DFT results

[PBE] orthorhombic hafnium vanadium silicide (HfV3Si4) (Pmm2), +2% biaxial strain in the (100) plane: D(E) averaged from about 0.2 eV below to about 0.2 eV above EF = 0.649 states/eV per atom, strain energy per atom = 0.696 meV per atom, average of the two in-plane principal stresses (tension taken as positive) = 0.056 GPa
[PBEsol] TaNb4N5 (P-6m2), +2.4% biaxial strain in the (11-20) plane, other dimensions held (remark: doubtful): D(E) averaged from about 0.2 eV below to about 0.2 eV above EF = 0.085 states/eV per atom
[RPBE] trigonal lithium aluminum gallium arsenide (Li2AlGa2As) (P3m1), +3% biaxial strain in the (10-10) plane, other dimensions held: D(E) averaged from about 0.2 eV below to about 0.2 eV above EF = 0.201 states/eV per atom
[PBE] δ-NbN: D(E) averaged from about 0.2 eV below to about 0.2 eV above EF = 0.498 states/eV per atom, ⟨vF⟩ = 8.178 10⁵ m/s
[PBE] Cr3Ga (Pm-3n): D(E) averaged from about 0.2 eV below to about 0.2 eV above EF = 0.669 states/eV per atom
[r²SCAN] hexagonal molybdenum niobium sulfide (MoNbS4) (P-6m2): D(E) averaged from about 0.2 eV below to about 0.2 eV above EF = 0.450 states/eV per atom
[PBEsol] hexagonal niobium vanadium nitride (Nb4VN5) (P-6m2): D(E) averaged from about 0.2 eV below to about 0.2 eV above EF = 0.141 states/eV per atom
[LDA (VWN)] rhombohedral Li4Tl2CTe (R-3m): D(E) averaged from about 0.2 eV below to about 0.2 eV above EF = 0.326 states/eV per atom
[PW91] D03 Fe3Ga (Fm-3m): D(E) averaged from about 0.2 eV below to about 0.2 eV above EF = 0.882 states/eV per atom, ⟨vF⟩ = 2.466 10⁵ m/s, spin polarization near the Fermi level = -46.22 %, highest spin magnetic moment among all atomic sites = 2.383 μB; vs experimental value: ordered moment 1.7 μB (for Fe)
[LDA] monoclinic WPtS2Se2 (C2/m), at 3 GPa: D(E) averaged from about 0.2 eV below to about 0.2 eV above EF = 0.456 states/eV per atom
[PBEsol] CaFe2PAs (I4mm), -3% uniaxial strain along [100], other dimensions held: D(E) averaged from about 0.2 eV below to about 0.2 eV above EF = 0.515 states/eV per atom, strain energy per atom = 11.65 meV per atom, axial stress under uniaxial loading (tensile positive) = -8.084 GPa
[PBE+D3(BJ)] trigonal ordered AuAl0.5Ga0.5S0.5Se1.5 (P3m1), on the lattice of In2AlGaSSe3: D(E) averaged from about 0.2 eV below to about 0.2 eV above EF = 0.643 states/eV per atom